compound; space group; method; calculated E_gap [eV]; lab value
Ge2Hf3; P4/mbm; rSCAN; 0.00; band gap 0 eV (metallic, no gap)